Pd7Cd [No. 225], under uniaxial strain of +2.4% in the [110] direction, other dimensions fixed by r2SCAN meta-GGA (remark: without LO-TO splitting) → highest optical phonon frequency at Γ 209 cm-1
TiHf2B6 [No. 191] by r2SCAN meta-GGA (remark: without LO-TO splitting) → highest optical phonon frequency at Γ 877 cm-1
RuPd5 [No. 189] by DFT (PBEsol) → computed energy gap 0.0 eV
CuAlSnSe4 [No. 82], (001) in-plane biaxial strain of -1% by HSE06 hybrid DFT (remark: without LO-TO splitting) → highest optical phonon frequency at Γ 357 cm-1
Al2PSb [R3m] by PBEsol on HSE06 bands with spin–orbit coupling (remark: doubtful: the k-mesh, or the interpolation on it, may be too coarse) → orientation-averaged mobility of holes at room temperature 638.7 cm² V⁻¹ s⁻¹, in-plane (ab) hole mobility at room temperature 894.8 cm² V⁻¹ s⁻¹, hole mobility along the c axis at room temperature 126.6 cm² V⁻¹ s⁻¹
rock-salt InP [Fm-3m], -1.5% uniaxial strain along [111] by DFT (PBEsol) (remark: without LO-TO splitting) → highest optical phonon frequency at Γ 177 cm-1; vs experiment: unstrained InP (zinc blende (B3), F-43m): highest zone-centre phonon = 306.9 cm⁻¹ (confocal micro-Raman)
MgRuIrAl [No. 216] by r2SCAN meta-GGA → room-temperature resistivity 9 uOhm cm
Zr4NiSn [No. 97] by PBEsol+DMFT → highest long-lived on-site d-electron moment in the paramagnetic (PM) phase 0.076 Bohr magnetons, largest unscreened (instantaneous) d-shell local moment 1.035 Bohr magnetons, mass enhancement factor 1.049
Cd2Ga2O5 [R3m] by DFT (PBEsol) → formation enthalpy -1.4 eV atom⁻¹
Li2CdGeS2Te2 [Fmm2] by r2SCAN meta-GGA → computed energy gap 0.8 eV
CsK2In2I5 [No. 12] by DFT (PBEsol) → formation enthalpy -1.2 eV atom⁻¹
SiC [No. 65], [010]–[100] shear strain: +4.5% by r2SCAN+D3(BJ) → strain energy per atom 1.315 meV atom⁻¹, shear stress τ 0.696 GPa